First-principles data

LAK predicts that InAl3P2Sb2 in R3m has a theoretical band gap of 1.17 eV.
HSE06 predicts that tetragonal perovskite PbVO₃ has a magnetic moment per atom of 0.20 μB per atom.
PBEsol gives an ultrathin sheet of hafnium diselenide (biaxial in-plane strain ε = +2%) a strain energy E_s of 8.062 meV/atom and an average in-plane stress σ_2D (+ tensile, − compressive) of 1.600 N/m.
HSE06 gives Sr2HfSnO6 in I4/m (-3% biaxial strain in the (001) plane) a theoretical lowest direct band-gap energy E_dir of 6.427 eV.
vdW-DF gives tetragonal Sr₂RuSnO₆ in No. 87 (at 2.5 GPa) a magnetic moment per atom of 0.20 μB per atom.
HSE03 predicts that tetragonal LaOBiSe₂ in No. 129 has a theoretical band gap of 1.08 eV.
optB88-vdW predicts that monoclinic HfSn₃S₇Se in No. 6 (+1% axial strain in the [100] direction) has a strain energy E_s of 0.628 meV/atom and a uniaxial tensile stress (negative in compression) of 0.880 GPa.
GFN1-xTB (tight binding) gives rhombohedral ordered Si₀.₅Ge₀.₅ in No. 166 ((112̄0) in-plane biaxial strain of -1.5%, no out-of-plane cell relaxation) (remark: doubtful: the gap is so narrow that the bands may be crossed or inverted) a theoretical lowest direct band-gap energy E_dir of 0.865 eV.
GFN1-xTB (tight binding) predicts that rhombohedral ordered Ge₀.₂Si₀.₈C in No. 160 ((0001) in-plane biaxial strain of +3%, no out-of-plane cell relaxation) has an electron effective mass of 0.50 m_0.
PBEsol predicts that Li2ZnTiH8 in P-1 (-1.5% uniaxial strain along [001]) has a mean atomic volume of 8.1 Å^3/atom.
LDA gives monoclinic AgCuCr₂O₄ in No. 12 (+2.25% shear deformation between [100] and [010]) a largest local magnetic moment (spin contribution) of 2.715 μB, a strain energy E_s of 0.424 meV/atom and a stress in shear of 0.553 GPa.
As measured, YS (Fm-3m) has a density of 4.95 g/cm³ and a = 5.492 Å. PBEsol gives rock-salt YS in Fm-3m a crystallographic density D_x of 4.957 g cm⁻³, a nearest-neighbor distance averaged over all atoms of 2.726 angstrom, a length of lattice vector a of 5.452 angstrom and an average distance from the Y site to its 6 nearest neighbors of 2.726 angstrom.
PBEsol gives KCu4Se3 in P4/mmm a mean atomic volume of 18.8 Å^3/atom.
PET-OMat-S (machine-learned potential) gives rhombohedral PtAl₃ in No. 166 a mean atomic volume of 16.0 Å^3/atom.
PET-OMat-S (machine-learned potential) gives Fe4Ni in Fmmm a mean atomic volume of 11.4 Å^3/atom.
In experiments on Si3N4 (amorphous), the electron mass is 0.5 m_e (film, approximate value). r2SCAN predicts that β-silicon nitride has an electron effective mass of 0.50 m_0.
PBEsol gives Cd6ZnS7 in Cm (+3.38% shear strain between [100] and [010]) a hole effective mass (harmonic mean over directions) of 0.306 m_0, a strain energy E_s of 2.316 meV/atom and a stress in shear of 0.919 GPa.
PBEsol gives tetragonal LiSrGaP₂ in No. 119 (+1% axial strain in the [110] direction) a strain energy E_s of 0.456 meV/atom and a uniaxial tensile stress (negative in compression) of 0.797 GPa.
PW91 gives tetragonal silver indium diselenide in No. 140 (remark: doubtful) a density of states N(E) averaged over approximately E_F ± 0.2 eV of 0.030 states/eV per atom.
SevenNet-l3i5 (machine-learned potential) gives cubic ordered Cd₀.₅Mg₀.₅Al₂O₄ in No. 216 a minimum optical phonon frequency ω_min at the Γ point (imaginary modes negative) of 156.7 cm-1.
PBEsol gives rhombohedral YSc₆N₇ in No. 166 ((0001) plane strained biaxially by -1%) a mean atomic volume of 11.4 Å^3/atom.
HSE06@PBE gives rhombohedral Ga₂InN₃ in No. 146 (+1.6% axial strain in the [0001] direction) a theoretical lowest direct band-gap energy E_dir of 1.807 eV.
LDA (VWN) predicts that tetragonal Ni₆InSn in No. 123 has a spin polarisation near the Fermi level of -15.76 % and a largest local magnetic moment (spin contribution) of 0.074 μB.
Experimentally, Cd0.5Zn0.5S0.5Se0.5 (wurtzite, P63mc) has a band gap of 2.45 eV (film, 300 K, optical transmission). GW (G0W0@LDA) predicts that trigonal ordered Cd₀.₅Zn₀.₅S₀.₅Se₀.₅ in No. 156 has a theoretical band gap of 1.22 eV.